Calculated properties

We ran GGA-PBEsol on a Co-for-Fe substitution in Heusler AlFe2Mn in No. 225 (1 in 16) (remark: not the ground state) and found that its lattice constant a is 5.602 Å, its mean distance from the doped site to its 8 nearest neighbours is 2.428 Å and its change in volume per atom is 0.101 %.
We ran PBE+D3(BJ) on a substitutional Sb dopant in Se in No. 152 (5.56% Sb) and found that its lattice constant a is 4.064 Å, its lattice constant c is 5.149 Å, its mean distance from the doped site to its 2 nearest neighbours is 2.664 Å and its change in volume per atom is 0.444 %.
We ran GGA-PBEsol on a Cu-for-Pd substitution in Cd3Pd in No. 221 (1 in 8) and found that its lattice constant a is 4.167 Å, its mean distance from the doped site to its 12 nearest neighbours is 2.939 Å and its change in volume per atom is -0.031 %.
When a N-for-C substitution (site 8 of 8) in C4Si in No. 160 (1 in 32) is calculated with GGA-PBE, the lattice constant a is 2.760 Å, the lattice constant c is 34.31 Å, the mean distance from the doped site to its 4 nearest neighbours is 1.815 Å and the change in volume per atom is -0.833 %.
We ran GGA-PBEsol on Al2InN4Sc in No. 10 and found that its lattice constant a is 5.247 Å, its lattice constant b is 3.058 Å, its lattice constant c is 5.324 Å, its density is 5.553 g/cm³, its mean distance to the nearest neighbour is 2.108 Å and its β of the conventional cell is 109.2 °.
We ran GGA-PBE on Ba2Ge in No. 62 and found that its lattice constant a is 8.572 Å, its lattice constant b is 5.463 Å, its lattice constant c is 10.22 Å, its density is 4.822 g/cm³, its mean distance to the nearest neighbour is 3.364 Å and its shortest distance between two atoms is 3.348 Å. When it is measured, a = 8.38, b = 5.48, c = 10.04 Å (diffraction, on the paper's own axes).
We ran GGA-PBEsol on Sn substituting for As in gray As in R-3m (1 in 32) and found that its lattice constant a is 3.787 Å, its lattice constant c is 10.17 Å, its mean distance from the doped site to its 3 nearest neighbours is 2.689 Å and its change in volume per atom is 0.562 %.
We ran PBE+D3(BJ) on a Bi-for-Se substitution in SSeW in No. 187 (1 in 8) and found that its lattice constant a is 3.214 Å, its lattice constant c is 12.76 Å, its mean distance from the doped site to its 3 nearest neighbours is 2.870 Å and its change in volume per atom is 2.391 %.
We ran GGA-PBEsol on a Se-for-P substitution (next to 4 In) in AlAs2In4P3 in No. 8 (1 in 9) and found that its lattice constant a is 7.274 Å, its lattice constant b is 4.191 Å, its lattice constant c is 17.15 Å, its mean distance from the doped site to its 4 nearest neighbours is 2.715 Å and its change in volume per atom is 1.995 %.
We ran LDA on Al5GaN6 in No. 8 and found that its lattice constant a is 11.34 Å, its lattice constant b is 3.105 Å, its lattice constant c is 7.335 Å and its β of the conventional cell is 104.6 °.
When a Pb-for-Ag substitution (site 1 of 4) in AgAl in No. 156 (1 in 16) is calculated with GGA-PBEsol, the lattice constant a is 2.936 Å, the lattice constant c is 17.89 Å, the mean distance from the doped site to its 12 nearest neighbours is 2.955 Å and the change in volume per atom is 2.007 %.
We ran r2SCAN+D3(BJ) on an As-for-S substitution (site 4 of 4) in S4TaW in No. 164 (12.5% As) and found that its lattice constant a is 3.204 Å, its lattice constant c is 25.29 Å, its mean distance from the doped site to its 3 nearest neighbours is 2.782 Å and its change in volume per atom is 0.145 %.